| formula | symmetry | case | functional | result | measured |
|---|---|---|---|---|---|
| ordered Hf$_{0.75}$Zr$_{0.25}$S$_{1.75}$Se$_{0.25}$ | Cm, #8 | uniaxial [010] strain of -1.2% | PBE+D3(BJ) | lattice constant a 24.10 Å; lattice constant b 3.578 Å; lattice constant c 6.282 Å; density 5.913 g/cm³; mean distance to the nearest neighbour 2.543 Å; shortest distance from Zr to its first shell of neighbours 2.536 Å | - |
| WTiV$_2$Si$_4$ | Pmm2, #25 | biaxially strained by -0.75% in the (100) plane | PBEsol | lattice constant a 3.052 Å; lattice constant b 7.749 Å; lattice constant c 4.590 Å; density 6.821 g/cm³; mean distance to the nearest neighbour 2.519 Å; shortest distance from V to its first shell of neighbours 2.483 Å | - |
| infinite-layer CaFeO$_2$ | P4/mmm, #123 | - | PBE | lattice constant a 3.855 Å; lattice constant c 3.221 Å; density 4.438 g/cm³; mean distance to the nearest neighbour 2.073 Å | a = 3.891, c = 3.354 Å (diffraction) |
| NbMo$_2$CrN$_4$ | P2/m, #10 | biaxially strained by +1.5% in the (100) plane | PBE | lattice constant a 4.875 Å; lattice constant b 2.908 Å; lattice constant c 5.671 Å; density 8.116 g/cm³; mean distance to the nearest neighbour 2.145 Å; shortest distance from Cr to its first shell of neighbours 2.120 Å | - |
| MgZn3O4 | P3m1 | - | PBEsol | lattice constant a 3.251 Å; lattice constant c 10.37 Å; density 4.978 g/cm³; mean distance to the nearest neighbour 1.973 Å; shortest distance from Mg to its first shell of neighbours 1.962 Å; longest distance from Mg to its first shell of neighbours 1.985 Å | - |
| In2Ga2SeTe3 | Fmm2 | - | PBE | lattice constant a 6.714 Å; lattice constant b 11.96 Å; lattice constant c 12.08 Å; density 5.689 g/cm³; mean distance to the nearest neighbour 2.770 Å; shortest distance from Ga to its first shell of neighbours 2.466 Å | - |
| Al$_4$N$_3$F$_3$ | C2, #5 | - | PBEsol | lattice constant a 9.382 Å; lattice constant b 4.597 Å; lattice constant c 5.210 Å; density 3.539 g/cm³; mean distance to the nearest neighbour 1.873 Å; β of the conventional cell 120.2 ° | - |
| HfPt2Se6 | P-3m1 | - | rev-vdW-DF2 | lattice constant a 3.751 Å; lattice constant c 16.51 Å; density 8.608 g/cm³; mean distance to the nearest neighbour 2.579 Å | - |
| ZrPtSi | Pnma, #62 | biaxially strained by +1.5% in the (001) plane | PBEsol | lattice constant a 6.682 Å; lattice constant b 3.945 Å; lattice constant c 7.460 Å; density 10.62 g/cm³; mean distance to the nearest neighbour 2.574 Å; shortest distance from Si to its first shell of neighbours 2.481 Å | ZrPtSi (Pnma): a = 6.597, b = 3.902, c = 7.54 Å (295 K, diffraction, on the paper's own axes) |
| Pb$_2$ZrSnO$_6$ | Pmm2, #25 | - | PBEsol | lattice constant a 4.109 Å; lattice constant b 8.174 Å; lattice constant c 4.193 Å; density 8.494 g/cm³; mean distance to the nearest neighbour 2.129 Å; shortest distance from Zr to its first shell of neighbours 1.980 Å | - |
| RbCuVF5 | Imma | - | PBE+U | lattice constant a 6.178 Å; lattice constant b 7.671 Å; lattice constant c 10.98 Å | - |
| ordered Sn$_{0.5}$Ge$_{0.5}$N | Ima2, #46 | biaxially strained by -0.5% in the (001) plane | PBE | lattice constant a 5.679 Å; lattice constant b 7.772 Å; lattice constant c 5.165 Å; density 6.391 g/cm³; mean distance to the nearest neighbour 1.973 Å; shortest distance from Ge to its first shell of neighbours 1.846 Å | - |